GGA-PBEsol gives ordered Sn0.125Si0.875 in Amm2 (remark: without LO-TO splitting) a highest-frequency Γ mode without LO–TO splitting of 487 cm⁻¹. GGA-PBEsol gives MnPtGa in F-43m (in the unit cell of MnPtSb) (remark: without LO-TO splitting) a highest-frequency Γ mode without LO–TO splitting of 154 cm⁻¹. GGA-PBE gives SnSi2O6 in C222 (remark: without LO-TO splitting) a highest-frequency Γ mode without LO–TO splitting of 1138 cm⁻¹. PET-OMat-S (machine-learned potential) gives ordered MgS0.5Se0.5 in R-3m (remark: without LO-TO splitting) a highest-frequency Γ mode without LO–TO splitting of 337 cm⁻¹. GGA-PBEsol predicts that W2MoSi6 in C222 (+2.4% (100) biaxial strain) (remark: without LO-TO splitting) has a highest-frequency Γ mode without LO–TO splitting of 404 cm⁻¹. r2SCAN+rVV10 predicts that WMoSe2Te2 in P3m1 (+0.75% biaxial strain in the (0001) plane) (remark: without LO-TO splitting) has a highest-frequency Γ mode without LO–TO splitting of 339 cm⁻¹. PET-OMAD-S (machine-learned potential) predicts that LiAg2Cd in Fm-3m (on the lattice of ScAg2Cd) (remark: without LO-TO splitting) has a highest-frequency Γ mode without LO–TO splitting of 272 cm⁻¹. GGA-PBE gives ZnTiCTe in R3m (remark: without LO-TO splitting) a highest-frequency Γ mode without LO–TO splitting of 755 cm⁻¹. SevenNet-0 (machine-learned potential) gives SnSiO4 in P21 (remark: without LO-TO splitting) a highest-frequency Γ mode without LO–TO splitting of 1072 cm⁻¹. GGA-PBEsol predicts that ZnSnO3 in R32 (R3 starting geometry) (remark: without LO-TO splitting) has a highest-frequency Γ mode without LO–TO splitting of 642 cm⁻¹. PET-OMat-S (machine-learned potential) gives ordered Zr0.5Hf0.5O2 in P-4m2 (+1% (001) biaxial strain) (remark: without LO-TO splitting) a highest-frequency Γ mode without LO–TO splitting of 621 cm⁻¹. GGA-PBE predicts that ordered InP0.25As0.5Sb0.25 in Amm2 (remark: without LO-TO splitting) has a highest-frequency Γ mode without LO–TO splitting of 275 cm⁻¹. GGA-PBEsol predicts that B1 InN (uniaxial [001] strain of +1.6%, laterally clamped) (remark: without LO-TO splitting) has a highest-frequency Γ mode without LO–TO splitting of 274 cm⁻¹. Experimentally, InN (F-43m) has a highest zone-centre phonon of 457 cm⁻¹ (film, Raman scattering). MACE-MPA-0+D3(BJ) (machine-learned potential) gives ZnSiO3 in C2/m (remark: without LO-TO splitting) a highest-frequency Γ mode without LO–TO splitting of 839 cm⁻¹. r²SCAN predicts that TaB2 in P6/mmm (in the unit cell of VB2) (remark: without LO-TO splitting) has a highest-frequency Γ mode without LO–TO splitting of 972 cm⁻¹. SevenNet-0+D3(BJ) (machine-learned potential) gives Zn2PbO4 in Fd-3m (remark: without LO-TO splitting) a highest-frequency Γ mode without LO–TO splitting of 570 cm⁻¹. MACE-MPA-0 (machine-learned potential) gives ordered NaTa0.5Nb0.5O3 in P4/mmm (remark: without LO-TO splitting) a highest-frequency Γ mode without LO–TO splitting of 883 cm⁻¹. r²SCAN gives a two-dimensional structure of CdBr2 (remark: without LO-TO splitting) a highest-frequency Γ mode without LO–TO splitting of 180 cm⁻¹. GGA-PBE gives SrNi2As2 in I4/mmm (+3% (001) biaxial strain) (remark: without LO-TO splitting) a highest-frequency Γ mode without LO–TO splitting of 207 cm⁻¹. r²SCAN predicts that B2 InRh (remark: without LO-TO splitting) has a highest-frequency Γ mode without LO–TO splitting of 176 cm⁻¹. r²SCAN gives Al3PAsSb in P3m1 (remark: without LO-TO splitting) a highest-frequency Γ mode without LO–TO splitting of 423 cm⁻¹. MACE-MPA-0 (machine-learned potential) gives ordered Pd2Ge0.75Si0.25 in Pmm2 (remark: without LO-TO splitting) a highest-frequency Γ mode without LO–TO splitting of 310 cm⁻¹. MACE-MPA-0 (machine-learned potential) gives Ag2CuNbO4 in P-6m2 (remark: without LO-TO splitting) a highest-frequency Γ mode without LO–TO splitting of 681 cm⁻¹. GGA-PBEsol gives ordered Hf0.5Zr0.5S2 in P-4m2 (remark: without LO-TO splitting) a highest-frequency Γ mode without LO–TO splitting of 375 cm⁻¹. GGA-PBE predicts that SnF2 in P4_12_12 (remark: without LO-TO splitting) has a highest-frequency Γ mode without LO–TO splitting of 414 cm⁻¹. PET-OMAD-S (machine-learned potential) predicts that a sheet of BiSbTe3 (+6% biaxial strain in its plane) (remark: without LO-TO splitting) has a highest-frequency Γ mode without LO–TO splitting of 145 cm⁻¹. GGA-PBE predicts that Ge5HfN8 in Pm (remark: without LO-TO splitting) has a highest-frequency Γ mode without LO–TO splitting of 917 cm⁻¹. MACE-MPA-0 (machine-learned potential) gives IrCu5 in R-3m (remark: without LO-TO splitting) a highest-frequency Γ mode without LO–TO splitting of 243 cm⁻¹. GGA-PBEsol gives NbCrC in P3m1 (remark: without LO-TO splitting) a highest-frequency Γ mode without LO–TO splitting of 670 cm⁻¹. Stillinger-Weber (force field) predicts that ordered ZnSe0.25Te0.75 in Pmm2 (remark: without LO-TO splitting) has a highest-frequency Γ mode without LO–TO splitting of 308 cm⁻¹. rigid-ion Morse (force field) predicts that SrAl2ZrO6 in P4/mmm (remark: without LO-TO splitting) has a highest-frequency Γ mode without LO–TO splitting of 885 cm⁻¹. SevenNet-0 (machine-learned potential) predicts that PbSnO2S in I4mm (remark: without LO-TO splitting) has a highest-frequency Γ mode without LO–TO splitting of 510 cm⁻¹.